| Compound | Symmetry | System | Method | Remark | Result | experiment |
|---|---|---|---|---|---|---|
| monoclinic HfZrWTiTe₈ | C2, no. 5 | - | r²SCAN+rVV10 | - | formation enthalpy -0.65 eV/atom | - |
| hexagonal CaCu₂Si | P6₃/mmc, no. 194 | (101̄0) face, thickness t = 7.0 Å | r2SCAN | - | mean nearest-neighbour distance 2.480 Å; separation of the film's two opposite outermost atomic planes 5.521 Å; shortest nearest-neighbor distance 2.304 Å | - |
| orthorhombic LiVF₄ | Cmmm, no. 65 | (1 0 0) face, thickness t = 9.6 Å | PBEsol+SOC | - | surface energy per unit area 1.71 J/m² | - |
| SrAuGa2Sn | Imm2 | (100) surface, 8.7 Å film | mBEEF | doubtful | density of states N(E) averaged over approximately E_F ± 0.2 eV 0.504 states/eV per atom | - |
| tetragonal Ti₃IrCo₂ | P4/mmm, no. 123 | - | r2SCAN | doubtful: it includes the strain energy of another functional's geometry | formation enthalpy -0.60 eV/atom | - |
| MgCu2In | - | (110) film, about 11 Å thick, with Au for the outermost Cu | BEEF-vdW | - | workfunction 4.29 eV | - |
| cubic ordered Mg₀.₂₅Zn₀.₇₅S | P4̄3m, no. 215 | As on the S site (As_{S}), substitution level 1/16 | HSE06 | - | calculated largest gap near E_F 1.710 eV; calculated highest occupied to lowest unoccupied eigenvalue gap 1.167 eV; net magnetic moment of the simulation cell (spin only) 1 μB; largest atomic spin magnetic moment 0.334 μB | Mg0.25Zn0.75S (alloy, P63mc): band gap 3.95 eV (film, 300 K, optical transmission) |
| PtPd3Te8 | P-3m1 | S substituting for Te (site 4 of 4), 12.5% S | HSE06 | - | density of states N(E) averaged over approximately E_F ± 0.4 eV 0.349 states/eV per atom | - |
| Ru2Co3 | - | (100) film, about 11 Å thick ({211} on the underlying cubic axes) | PBEsol+DMFT | - | maximum dynamically screened moment of a d shell in the paramagnetic state 0.681 μB; largest unscreened (instantaneous) d-shell local moment 1.637 μB; quasiparticle mass renormalization 1.739 | - |
| hexagonal AuCuGa₂O₄ | P6̄m2, no. 187 | (112̄0) face, thickness t = 6.0 Å | PBEsol | - | EA 4.48 eV | - |
| MnCu2O5 | C2/m | neutral Mn-on-Cu antisite (4-fold site), 32-atom cell, from the pure elements | HSE06 | doubtful: it includes the strain energy of another functional's geometry | E_form -9.90 eV | - |
| triclinic La₆IrCo | P1̄, no. 2 | - | r2SCAN | - | V/N 34.2 Å³/atom | - |
| orthorhombic La₂Pt₄Ga₃Si | C222, no. 21 | neutral missing Ga atom (v_{Ga}) (5-fold site), 30-atom host supercell, chemical potentials taken from the elemental phases | r²SCAN+SOC | doubtful: it includes the strain energy of another functional's geometry | E_form 2.20 eV | - |
| rhombohedral KScSeTe | R3m, no. 160 | - | PBEsol | - | elastic modulus C13 22.51 GPa; elastic modulus C33 65.80 GPa; elastic modulus C44 24.45 GPa; ν_H 0.245; polycrystalline longitudinal sound velocity 4.027 km s⁻¹; polycrystalline transverse sound velocity 2.341 km s⁻¹ | - |
| trigonal Mg₆RhAg₂ | P3̄m1, no. 164 | neutral antisite Ag on the Mg sublattice (Ag_{Mg}) (next to 4 Ag, 7 Mg and 3 Rh), periodic cell with 36 atoms | HSE06 | - | density of states N(E) averaged over approximately E_F ± 0.4 eV 0.309 states/eV per atom | - |
| hexagonal Y₃MnAl₃Ge₂ | P6̄2m, no. 189 | (101̄0) face, thickness t = 17.9 Å | HISS | not the ground state | calculated electronic band gap 0.00 eV | - |
| orthorhombic CrSeBr | Pmmn, no. 59 | - | rVV10 | without LO-TO splitting | highest optical phonon frequency at Γ 279 1/cm | - |
| tetragonal Ta₃Pt₄ | I4/mmm, no. 139 | (1 1 0) face, thickness t = 11.9 Å | HSE06 | - | density of states N(E) averaged over approximately E_F ± 0.2 eV 0.390 states/eV per atom | - |
| triclinic ordered Ga₀.₁₂₅Al₀.₈₇₅P₀.₅As₀.₅ | P1, no. 1 | neutral missing Al atom (v_{Al}) (site 6 of 7), 32-atom host supercell, chemical potentials taken from the elemental phases | LDA | doubtful: it includes the strain energy of another functional's geometry | E_form 4.54 eV | - |
| triclinic ordered ZnS₀.₁₂₅Se₀.₈₇₅ | P1, no. 1 | - | PBEsol | - | calculated largest gap near E_F 1.351 eV; calculated highest occupied to lowest unoccupied eigenvalue gap 1.351 eV | - |
| CoPtCuAl₅ | - | film, in (110) orientation,, thickness of about 8 Å, with substitution of the outermost Al by In | r2SCAN | - | density of states N(E) averaged over approximately E_F ± 0.2 eV 0.414 states/eV per atom | - |
| cubic BNbO₄ | F4̄3m, no. 216 | - | DD-RSH-CAM | - | calculated largest gap near E_F 8.682 eV; calculated highest occupied to lowest unoccupied eigenvalue gap 8.682 eV | - |
| AgBiOSe | P4/nmm | (101) surface, 7.3 Å film | MACE-MPA-0 (machine-learned potential) | - | surface energy per unit area 0.49 J/m² | - |
| 1T-HfTe₂ | - | Pt on the Hf site (Pt_{Hf}), substitution level 1/9 | SOGGA | - | density of states N(E) averaged over approximately E_F ± 0.4 eV 0.308 states/eV per atom | - |